crystal & symmetry & expt. & theory & result \\
\hline
LiZn2InTe4 & I-42m & - & HSE06 & computed least direct gap 2.19 eV; density 5.14 g/cm³; energy above competing phases 7 meV/atom \\
Li2Ag4PbBr8 & C2/m & - & HSE06 & computed least direct gap 2.52 eV \\
K2Hg2Cd4TeSe6 & P4_2nm & - & HSE06 & computed least direct gap 1.79 eV; computed band gap with spin-orbit coupling 1.69 eV; density 5.54 g/cm³; energy above competing phases 15 meV/atom \\
Re2IrGaGe4 & P-4n2 & - & HSE06 & computed least direct gap 1.18 eV \\
Sr2CdIrO6 & P21/c & - & HSE06 & computed least direct gap 2.06 eV \\
K3TaS4 & R3m & - & r²SCAN+rVV10 & computed least direct gap 2.79 eV \\
BiGeTe3 & R-3 & - & HSE06 & computed least direct gap 0.83 eV \\
Rb2GaAlSn4 & P2_1 & - & HSE06 & computed least direct gap 0.99 eV \\
PbSnTe2 & R-3m & - & HSE06 & computed least direct gap 0.66 eV \\
Sb2Br5Cl & P1 & - & r²SCAN+rVV10 & computed least direct gap 1.98 eV \\
2H-LiNbSe2 & P6_3/mmc & - & HSE06 & computed least direct gap 1.66 eV; computed band gap with spin-orbit coupling 1.00 eV \\
LaTeCl & P4/nmm & - & HSE06 & computed least direct gap 1.19 eV; computed band gap with spin-orbit coupling 0.88 eV; density 5.87 g/cm³; energy above competing phases -2 meV/atom \\
LiMg11HgAu5Al6O24 & P-1 & - & HSE06 & computed least direct gap 2.46 eV; computed band gap with spin-orbit coupling 2.19 eV \\
FeSbO4 & I41md & FeSbO4 (rutile, P42/mnm): density = 6 g/cm³ (powder) & HSE06 & computed least direct gap 3.13 eV; computed band gap with spin-orbit coupling 2.86 eV; density 6.08 g/cm³; energy above competing phases -72 meV/atom \\
Ge2TeI2 & R-3m & - & HSE06 & computed least direct gap 1.71 eV \\
orthorhombic LaScO3 & - & band gap = 6.0 eV (onset of optical conductivity) & HSE06 & computed least direct gap 5.85 eV \\
AlSbTe & Pnma & - & HSE06 & computed least direct gap 1.56 eV \\
Li2TiMoO6 & R3 & - & r2SCAN & computed least direct gap 3.13 eV \\
Cd3Sb2O8 & C2/c & - & HSE06 & computed least direct gap 2.27 eV \\
ScNb3O6 & R-3c & - & HSE06 & computed least direct gap 1.94 eV; computed band gap with spin-orbit coupling 1.89 eV; density 5.93 g/cm³; energy above competing phases -49 meV/atom \\
PbGeSe2 & R3m & - & HSE06 & computed least direct gap 0.67 eV \\
In5As3Se3 & Pmm2 & - & HSE06 & computed least direct gap 0.87 eV \\
MgZnTi2O6 & R3 & - & HSE06 & computed least direct gap 5.10 eV; density 4.56 g/cm³; energy above competing phases 17 meV/atom \\
AlMoO4 & C2/m & - & HSE06 & computed least direct gap 2.24 eV \\